DFT results

When HfTa2WPbB4 (Immm) is calculated with r²SCAN, the volumetric mass density is 13.41 g/cm³, the formation energy with respect to competing phases is 136 meV per atom, the atomization energy per atom is 7.05 eV per atom and the electronic density of states at the Fermi level N(EF) is 0.25 per eV per atom.
When strontium sulphate (I41/a, no. 88) is calculated with r²SCAN, the incompressibility is 82 GPa. When SrSO4 (Pnma) is measured, the bulk modulus is 82 GPa.
We ran r²SCAN on Ca2Y4O4TeF6 (I4/mmm) and found that its V/N is 15.1 Å^3/atom.
When Ir16Y7LiO48 (P31m, no. 157) is calculated with r²SCAN, the E_form is -1.57 eV per atom.
We ran r²SCAN on Cr2MoC2 (Cmcm, no. 63) and found that its volumetric mass density is 7.21 g/cm³, its formation energy with respect to competing phases is 136 meV per atom, its atomization energy per atom is 5.50 eV per atom and its electronic density of states at the Fermi level N(EF) is 0.62 per eV per atom.
We ran r²SCAN on titanium(IV) oxide (Pbcn, no. 60) and found that its hole effective mass in the heaviest direction is 12.7 m_e, its VB1–VB2 splitting at the VBM is 0.07 eV, its minimum VB1–VB2 splitting over states near the VBM is 0.00 eV and its abs(Ev↑ − Ev↓) is 0.00 eV. As measured, TiO2 (anatase, I41/amd) has a hole mass of 0.8 m_e.
We ran r²SCAN on Al2Dy2SrO7 (I4/mmm, no. 139) and found that its shear modulus μ is 121 GPa and its tensile modulus is 299 GPa. Measurements on it find a shear modulus of 109 GPa (polycrystal, sound velocity).
We ran r²SCAN on GaNi2Co2FeMnGe (P-4m2, no. 115) and found that its magnetic moment per atom is 1.42 Bohr magnetons per atom.
When TiBa3S5 (I4/mcm, no. 140) is calculated with HSE, the calculated Eg^dir is 2.25 eV and the calculated band gap with SOC is 2.25 eV.
We ran r²SCAN on Sr6ZrO8 (Fm-3m) and found that its volumetric mass density is 4.74 g/cm³, its formation energy with respect to competing phases is 19 meV per atom and its atomization energy per atom is 5.77 eV per atom.
We ran r²SCAN on Cu4NiGe (P21/m, no. 11) (slab: large) (remark: +0.86 eV and +0.72 eV on other faces) and found that its r2SCAN adsorption energy of H relative to that of Cl is 0.50 eV.
We ran HSE on CuAg2PS4 (I-42m, no. 121) and found that its magnetic moment per atom is 0.00 Bohr magnetons per atom.
We ran r²SCAN on Sc3NbP4 (Pm-3m) and found that its V/N is 17.9 Å^3/atom.
We ran the study of doping limits (r2SCAN+rVV10, against HSE06's band edges) on Cd2Al6Te11 (C2) and found that its EF − EV at the p-type doping limit is 0.67 eV, its upper limit of the Fermi level under n-type doping, measured down from the CBM is 0.76 eV and its minimum of the electron and hole doping limits is 0.67 eV.
We ran r²SCAN on elemental tantalum (P4132, no. 213) and found that its calculated band-gap energy is 0.00 eV. Experiment gives Ta (Im-3m) a band gap of 0 eV (a metal, no gap).
We ran HSE on Mg4Zn2Ni3O9 (Fm-3m) (remark: the magnetic order is undecided) and found that its maximum local moment m_max is 1.69 Bohr magnetons, its saturation magnetic polarisation Js is 0.05 T and its energy by which FM order is favored over the best competing order is -53 meV per magnetic atom.